First-principles data

- CoNiAl$_2$ [P4/mmm, No. 123]: PW91 electronic density of states near the Fermi level (within about 0.2 eV) 0.480 states/eV per atom, mean carrier speed at the Fermi energy 4.709 10⁵ m/s, spin polarisation near the Fermi level 18.42 %, maximum local spin moment 0.490 μB
- Nb2S3Te [Pmn21], sheet, 2 layers: PBEsol electronic density of states near the Fermi level (within about 0.2 eV) 0.760 states/eV per atom
- Pt$_2$GeSi, (100) surface slab, around 7 Å in thickness, indices relative to the ordered structure's axes: PBE electronic density of states near the Fermi level (within about 0.2 eV) 0.389 states/eV per atom
- TiVSi$_4$ [Amm2, No. 38], (0 1 0) slab, 7.0 Å slab: PBE electronic density of states near the Fermi level (within about 0.2 eV) 0.542 states/eV per atom
- RuCoAl$_2$ [P4/mmm, No. 123], (1 1 0) slab, 6.2 Å slab: PBEsol electronic density of states near the Fermi level (within about 0.2 eV) 1.088 states/eV per atom
- InPb$_4$Te$_5$ [I4/mmm, No. 139], (1 1 0) slab, 12.8 Å slab: PBEsol electronic density of states near the Fermi level (within about 0.2 eV) 0.160 states/eV per atom
- HfNbC2, (11-20) film, about 8 Å thick ({110} on the underlying cubic axes), with Ta for the outermost Nb: PBEsol electronic density of states near the Fermi level (within about 0.2 eV) 0.298 states/eV per atom
- rocksalt CrN: PBEsol (remark: not the ground state) electronic density of states near the Fermi level (within about 0.2 eV) 1.162 states/eV per atom, mean carrier speed at the Fermi energy 2.500 10⁵ m/s, spin polarisation near the Fermi level 55.77 %, maximum local spin moment 1.834 μB [observed: ordered moment 2.4 μB (for Cr, in the orthorhombic phase below the Néel point, by neutron diffraction)]
- HfGa [P$\bar{6}$m2, No. 187], (11$\bar{2}$0) slab, 6.2 Å slab: LDA electronic density of states near the Fermi level (within about 0.2 eV) 0.655 states/eV per atom
- cubic NbC, (0 0 1) slab, 13.4 Å slab: LDA electronic density of states near the Fermi level (within about 0.2 eV) 0.348 states/eV per atom
- Ca$_2$GaSb [Amm2, No. 38], (0 1 0) slab, 6.9 Å slab: PBEsol electronic density of states near the Fermi level (within about 0.2 eV) 0.474 states/eV per atom
- FePdNi [Imm2, No. 44]: BLYP electronic density of states near the Fermi level (within about 0.2 eV) 0.691 states/eV per atom, mean carrier speed at the Fermi energy 3.918 10⁵ m/s, spin polarisation near the Fermi level -60.12 %, maximum local spin moment 2.913 μB
- VWCN [R3m], (11-20) surface, 6.0 Å film: PBE electronic density of states near the Fermi level (within about 0.2 eV) 0.505 states/eV per atom
- SnCuO$_2$ [P4mm, No. 99]: LDA (VWN) electronic density of states near the Fermi level (within about 0.2 eV) 0.464 states/eV per atom, mean carrier speed at the Fermi energy 3.221 10⁵ m/s
- WC-type MoN [P-6m2], (11-20) surface, 7.1 Å film: PBEsol electronic density of states near the Fermi level (within about 0.2 eV) 0.703 states/eV per atom
- NiFe [P$\bar{6}$m2, No. 187], (11$\bar{2}$0) slab, 7.4 Å slab: PBE electronic density of states near the Fermi level (within about 0.2 eV) 1.004 states/eV per atom, maximum local spin moment 3.084 μB
- V$_2$CN [P4/mmm, No. 123], (1 1 0) slab, 6.2 Å slab: LDA electronic density of states near the Fermi level (within about 0.2 eV) 0.831 states/eV per atom
- LiCoAs [P4/nmm], (001) surface, 6.1 Å film: PBE electronic density of states near the Fermi level (within about 0.2 eV) 0.762 states/eV per atom
- WMo [Cmmm, No. 65], (1 0 0) slab, 4.7 Å slab: LDA electronic density of states near the Fermi level (within about 0.2 eV) 1.955 states/eV per atom
- PtNi$_2$ [P2/m, No. 10], (0 0 1) slab, 18.8 Å slab: PBEsol electronic density of states near the Fermi level (within about 0.2 eV) 1.639 states/eV per atom, spin polarisation near the Fermi level -62.73 %, maximum local spin moment 0.801 μB
- Ta$_5$NbN$_6$ [P$\bar{6}$2m, No. 189], (10$\bar{1}$0) slab, 9.0 Å slab: rev-vdW-DF2 electronic density of states near the Fermi level (within about 0.2 eV) 0.358 states/eV per atom
- Nb$_3$CN$_2$ [Amm2, No. 38]: r2SCAN electronic density of states near the Fermi level (within about 0.2 eV) 0.235 states/eV per atom
- hcp Ag, (0001) slab, 4.7 Å slab: RPBE (remark: doubtful) electronic density of states near the Fermi level (within about 0.2 eV) 0.287 states/eV per atom
- TaN [P-62m], (10-10) surface, 15.1 Å film: AM05 electronic density of states near the Fermi level (within about 0.2 eV) 0.350 states/eV per atom
- AgSb$_2$AlSe$_5$ [P3m1, No. 156], 2D slab, number of layers: 2: optB88-vdW electronic density of states near the Fermi level (within about 0.2 eV) 0.204 states/eV per atom
- HfZrN$_2$ [P4/mmm, No. 123]: PBE electronic density of states near the Fermi level (within about 0.2 eV) 0.303 states/eV per atom, mean carrier speed at the Fermi energy 10.27 10⁵ m/s
- PdNi [C2/m], (100) surface, 12.8 Å film: PBEsol electronic density of states near the Fermi level (within about 0.2 eV) 1.620 states/eV per atom, spin polarisation near the Fermi level -77.78 %, maximum local spin moment 0.853 μB
- CoNiTe$_4$ [P$\bar{3}$m1, No. 164], (10$\bar{1}$0) slab, 13.3 Å slab: PBE electronic density of states near the Fermi level (within about 0.2 eV) 0.593 states/eV per atom
- rock-salt TaC [Fm-3m], (001) surface, 11.2 Å film: SCAN electronic density of states near the Fermi level (within about 0.2 eV) 0.310 states/eV per atom
- Ta2AsP [Imm2]: r2SCAN electronic density of states near the Fermi level (within about 0.2 eV) 0.123 states/eV per atom
- W$_2$MoN$_3$ [P$\bar{6}$2m, No. 189], (10$\bar{1}$0) slab, 17.2 Å slab: PBE electronic density of states near the Fermi level (within about 0.2 eV) 0.552 states/eV per atom
- delafossite PdCoO$_2$: PBEsol (remark: doubtful) electronic density of states near the Fermi level (within about 0.2 eV) 0.265 states/eV per atom